CaIrO3 (Cmcm)
functional: GGA-PBEsol
total magnetic moment per atom: 0.1 μ_B/atom
measured: saturation moment per atom = 0.008 μB (polycrystal, 5 K, SQUID magnetometry)